Simulation summary

evGW@r²SCAN predicts that orthorhombic SeOF2 [Pca2_1] (at 2 GPa) has a theoretical smallest direct gap of 7.312 eV.
WC gives rhombohedral Mg4KSb3 [R-3m] (remark: without LO-TO splitting) a highest zone-center phonon frequency of 307 cm-1.
PET-OMat-S (machine-learned potential) gives MgRh5 [R32] (-1.2% biaxial strain in the (0001) plane) a volume of 14 Å³/atom.
In the lab, NaRbS (P4/nmm) shows a volume of 27.78 Å³/atom (diffraction). SCAN+rVV10 predicts that hexagonal NaRbS [P-6m2] has a volume of 29 Å³/atom.
PET-MAD-S 1.6 (machine-learned potential) predicts that rhombohedral Cu3Rh2 [R-3m] (biaxially strained by +1% in the (0001) plane) has a lowest optical phonon at the zone centre (negative if imaginary) of 74.27 cm⁻¹.
PET-OMat-S (machine-learned potential) predicts that MgHg4STe4 [Imm2] has a bulk modulus of 35 GPa.
GGA-PBEsol predicts that tetragonal Al2GaP2As [I-4m2] (biaxially strained by +3% in the (001) plane) has a theoretical band gap of 1.1 eV.
GGA-PBEsol predicts that eta-Sn4Au [Ccce] (biaxially strained by +1.6% in the (001) plane) has a density of states within about 0.2 eV of the Fermi level of 0.463 states/eV per atom, an energy relative to the unstrained cell of 3.573 meV/atom and a mean in-plane stress, positive in tension of 1.316 GPa.
GGA-PBEsol predicts that orthorhombic InCu2 [Cmcm] has a volume of 15 Å³/atom.
LDA gives Mg3Hf2 [R-3m] a formation energy of 0.0 eV/atom.
M06-SX predicts that Be2CdZn2S5 [R3m] (+3% biaxial strain in the (11-20) plane, other dimensions held) has a theoretical band gap of 3.0 eV.
HISS predicts that hexagonal GaBr2I [P6_3/mmc] (biaxially strained by -0.5% in the (11-20) plane) has a theoretical smallest direct gap of 2.375 eV.
N12-SX gives rhombohedral LaK2RbBr6 [R3] (biaxially strained by -1% in the (0001) plane) a theoretical band gap of 5.9 eV.
r²SCAN+rVV10 predicts that cubic Fe4NbSc [F-43m] has a volume of 14 Å³/atom.
Experimentally, V2MnO4 (Fd-3m) has a saturation moment per atom of 0.3 μB (spinel). TASK predicts that cubic V2MnO4 [Fd-3m] (remark: not the ground state) has a net magnetic moment of 1.3 μB/atom.
HSEsol predicts that tetragonal ZnMoNb2 [P4/mmm] (remark: without LO-TO splitting) has a highest zone-center phonon frequency of 266 cm-1.
HSE predicts that rhombohedral MoLa6O12 [R-3] has a theoretical band gap of 3.7 eV.
r²SCAN predicts that orthorhombic AlSn2Mn3 [Cmmm] (remark: not the ground state) has a formation energy of 0.0 eV/atom.
SCAN predicts that rhombohedral PtSrBaGe [R3m] has a density of states within about 0.2 eV of the Fermi level of 0.689 states/eV per atom and a mean Fermi velocity of 3.106 10⁵ m/s.
HISS predicts that orthorhombic PbCu2Te3 [Imm2] has a volume of 29 Å³/atom.
BEEF-vdW gives Bi2Sb4As3Se3 [P-1] (remark: doubtful: it includes the strain energy of another functional's geometry) a formation energy of 0.0 eV/atom.
PET-OMat-S (machine-learned potential) predicts that tetragonal Ir6WTi [P4/mmm] (remark: without LO-TO splitting) has a highest zone-center phonon frequency of 224 cm-1.
GGA-PBEsol gives hexagonal ZnLi3 [P-6m2] a volume of 17 Å³/atom.
GGA-PBEsol predicts that cubic AlNiGe [F-43m] has a lowest optical phonon at the zone centre (negative if imaginary) of 213.1 cm⁻¹.
HISS predicts that monoclinic InAlGa2As3Sb [Cm] has a mean electron effective mass of 0.09 m_e.
GLLB-SC predicts that tetragonal SnCaBeSiP4 [I-4] has a theoretical band gap of 2.0 eV.
HSE gives tetragonal ordered Hf0.5Zr1.5Pt [P4mm] an elastic constant C33 of 170.9 GPa, an elastic constant C44 of 77.49 GPa, a Poisson's ratio (Hill average) of 0.315, a longitudinal speed of sound in a polycrystal of 4.448 km/s, a transverse speed of sound in a polycrystal of 2.312 km/s and an elastic Debye temperature of 285.1 K.
SevenNet-l3i5 (machine-learned potential) predicts that rhombohedral AuMg3Ca2 [R-3m] has a formation energy of -0.3 eV/atom.
r²SCAN+D3(BJ) predicts that monoclinic ThSe2Cl2 [C2/m] (biaxially strained by -3% in the (001) plane) has a longest distance from Cl to its first shell of neighbours of 2.804 Å and a strain normal to the (001) plane of 2.280 %.
r²SCAN predicts that Ta5Rh [P4/mmm] (-1% biaxial strain in the (001) plane) has a volume of 17 Å³/atom.
GGA-PBEsol gives Nb3Ir [Pm-3n] (+0.5% biaxial strain in the (001) plane) a lowest optical phonon at the zone centre (negative if imaginary) of 107.9 cm⁻¹.
rVV10 gives ZrTe2 [R-3m] (remark: without LO-TO splitting) a highest zone-center phonon frequency of 200 cm-1.